Calculated properties

In experiments on HgIn2Te4 (I-42m), the band gap is 0.9 eV (defect stannite, single crystal, 300 K, direct, E perpendicular to c, electroreflectance). According to QSGW with the vertex, defect stannite HgIn2Te4 (at the r2SCAN+rVV10 geometry) has a calculated minimum direct band gap of 1.43 eV.
As measured, SmFeO3 (Pnma) has an optical gap of 2.06 eV. According to optB88-vdW, orthoferrite SmFeO3 (space group Pnma) (remark: 4f levels left out) has a calculated minimum direct band gap of 0.54 eV.
According to r2SCANh, TlBiTe2 (space group R-3m) has a calculated minimum direct band gap of 0.97 eV.
In experiments on LaNbO4 (C2/c), the band gap is 4.35 eV (monoclinic fergusonite, powder, UV-vis diffuse reflectance). According to HSE06+D3, fergusonite lanthanum niobate has a calculated minimum direct band gap of 5.49 eV.